Calculated properties

[rev-vdW-DF2] platinum molybdenum telluride (PtMoTe4) [P-6m2], neutral vacancy on the tellurium sublattice (V_Te) (next to 3 Mo), supercell of 24 atoms: density of states within about 0.4 eV of the Fermi level = 0.593 states/eV per atom
[PBE] shandite-type Ni3Sn2S2, neutral vacancy on the sulfur sublattice (V_S), supercell of 28 atoms: mean outward shift of the defect site's first shell of neighbours = -0.028 Å, largest shift of a host atom = 0.217 Å
[PW91] (100)-oriented CoPtGeSi surface [Pmn2_1], thickness t = 5.2 Å: density of states within about 0.2 eV of the Fermi level = 0.574 states/eV per atom
[PBEsol+D3(BJ)] cadmium phosphide (CdP2) [I4_122]: calculated widest gap near the Fermi level = 0.628 eV, calculated gap between filled and empty levels = 0.628 eV [measured: CdP2 (P43212): band gap = 2.02 eV (single crystal, 293 K)]
[r2SCAN] (11-20)-oriented CrMo3C2N2 surface [P-6m2], thickness t = 4.2 Å (remark: doubtful): density of states within about 0.2 eV of the Fermi level = 0.638 states/eV per atom
[PBE] ordered Sc0.6Al0.4N [C2/m], substitutional silicon impurity at the nitrogen site (Si_N) (next to 4 Al and 2 Sc), sublattice concentration 1/15: net spin moment of the cell = 0.926 μB, largest spin moment on one atom = 0.317 μB
[PBE] tantalum germanide (TaGe2) [Fddd], (001) face, thickness t = 6.7 Å: density of states within about 0.2 eV of the Fermi level = 0.948 states/eV per atom
[PBEsol] K [Im-3m]: volume = 69.2 Å³/atom [measured: volume = 75.62 Å³/atom (diffraction)]
[PBE+D3(BJ)] tantalum molybdenum selenide (TaMoSe4) [C2/m]: lattice constant a = 25.77 Å, lattice constant b = 3.350 Å, lattice constant c = 5.818 Å, density = 8.041 g/cm³, mean distance to the nearest neighbour = 2.551 Å, β of the conventional cell = 102.9 °
[MACE-MPA-0 (machine-learned potential)] RuAl2 intermetallic [I4/mmm], (110) face, thickness t = 17.8 Å: surface energy = 1.42 J/m2
[PBE] AgCuNiSn intermetallic [Pmn2_1], (100) face, thickness t = 8.9 Å: mean distance to the nearest neighbour = 2.642 Å, distance between the film's outermost nuclei = 7.394 Å, shortest distance between two atoms = 2.590 Å
[PBE] yttrium tantalum silicide (YTaSi2) [Pmc2_1], (010) face, thickness t = 5.3 Å: density of states within about 0.2 eV of the Fermi level = 0.856 states/eV per atom
[PBEsol] Lu2InSbO6 [R3]: hole mass (harmonic mean over directions) = 2.236 m_e, shear modulus (Hill average) = 50.44 GPa, Young's modulus (Hill average) = 134.7 GPa, highest zone-centre vibration of the computed cell = 597.7 cm⁻¹, energy of mixing from LuSbO3 and LuInO3 in the R-3 structure = 39.68 meV/atom, Poisson's ratio (Hill average) = 0.335
[LDA] ruthenium platinum oxide (Ru3PtO8) [Cmmm] (remark: doubtful: the average over energy may be far from the value at the Fermi level itself, and can even change the other way): density of states within about 0.4 eV of the Fermi level = 0.511 states/eV per atom
[PET-MAD-S 1.6 (machine-learned potential)] titanium silicide (TiSi) [Cmmm], (010) face, thickness t = 8.1 Å: surface energy = 1.28 J/m2
[PBEsol] (010)-oriented Si2N2O surface [Cmc2_1], thickness t = 11.0 Å: mean distance to the nearest neighbour = 1.654 Å, distance between the film's outermost nuclei = 9.721 Å, shortest distance between two atoms = 1.609 Å
[LDA] ordered TiSi0.875Ge0.125 [C2/m], substitutional tin impurity at the silicon site (Sn_Si) (site 2 of 5), sublattice concentration 1/14: density of states within about 0.4 eV of the Fermi level = 0.597 states/eV per atom
[MACE-MPA-0 (machine-learned potential)] ordered AlAs0.5Sb0.5 [Cm]: shear modulus (Hill average) = 28.43 GPa, Young's modulus (Hill average) = 73.91 GPa
[r2SCAN] Cd2Sb2O7 [Fd-3m], neutral vacancy on the oxygen sublattice (V_O) (4-fold site), relative to the pure elements, supercell of 44 atoms (remark: doubtful: it includes the strain energy of another functional's geometry): formation energy = 4.06 eV
[rigid-ion Morse (force field)] Zn4SnSiO8 [F-43m]: shear modulus (Hill average) = 51.73 GPa, Young's modulus (Hill average) = 139.6 GPa, elastic constant C11 = 188.8 GPa, elastic constant C12 = 136.9 GPa, elastic constant C44 = 81.92 GPa, highest zone-centre vibration of the computed cell = 918.3 cm⁻¹
[PBE] PdPt3 [Pm-3m] (remark: doubtful): density of states within about 0.4 eV of the Fermi level = 1.561 states/eV per atom, energy of mixing from Pt and Pd in the Fm-3m structure = -23.25 meV/atom
[PBEsol] cadmium manganese telluride (CdMnTe2) [P-3m1] (remark: not the ground state; doubtful: it includes the strain energy of another functional's geometry): formation energy = -0.08 eV/atom
[HSE06@PBE] sodium hydride (NaH) [Fm-3m], (001) face, thickness t = 12.0 Å: electron affinity = 0.80 eV
[LDA] AlTaO4 [Cmc21] (remark: doubtful: it includes the strain energy of another functional's geometry): formation energy = -3.21 eV/atom